* VZr in Pm-3m, No. 221, -1.2% [001] uniaxial strain: GGA-PBE density of states within about 0.4 eV of the Fermi energy 1.138 states/eV per atom, maximum spin magnetic moment on a single atom 2.640 μB
* MnNi2 in I4/mmm, No. 139: rev-vdW-DF2 (remark: not the ground state; doubtful) net spin moment 0.30 μB per atom
* Co2PdFe in P2_1/m, No. 11: optB88-vdW net spin moment 1.54 μB per atom
* Cd3S2Se in P3m1, No. 156, +2% [0001] uniaxial strain: GLLB-SC calculated band gap Eg 1.50 eV
* Cd4Hg2STe5 in P3m1, No. 156, +1% [0001] uniaxial strain: GGA-PBE mean transverse strain ε_trans -0.279 %
* Fe2Pt2PdNi3 in Pmm2, No. 25, -4.5% [001] uniaxial strain: GGA-PBEsol first-shell Ni bond distance (max.) 2.643 Å, mean transverse strain ε_trans 1.821 %
* GaAlO3 in R3, +3% biaxial strain in the (0001) plane: GW (G0W0@PBEsol) calculated band gap Eg 5.39 eV; vs observed: GaAlO3 (alloy, R-3c): band gap = 6.45 eV (film, XPS energy-loss onset)
* zinc-blende indium mononitride, -2% [111] uniaxial strain: LDA lowest Γ-point phonon frequency excluding acoustic modes (imaginary reported as negative) 475.4 cm^-1
* NbSi5C6 in P3m1, No. 156, -1.6% biaxial strain parallel to (0001): GFN1-xTB (tight binding) V/N 11.4 Å3/atom
* ordered Mg0.25Hg0.25Zn0.5O in P3m1, No. 156, +6.75% [0001]/[1-100] shear strain: PET-OMAD-S (machine-learned potential) (remark: without LO-TO splitting) highest phonon wavenumber at q = 0 (without LO–TO splitting) 587 cm^-1
* ZrPtS2Se2 in P2/m, No. 10: PBE+D3(BJ) (remark: doubtful: the gap is so narrow that the bands may be crossed or inverted) calculated direct band gap 0.278 eV
* Pb2HfRuO6 in P4mm, No. 99: MACE-MPA-0 (machine-learned potential) formation energy -1.89 eV per atom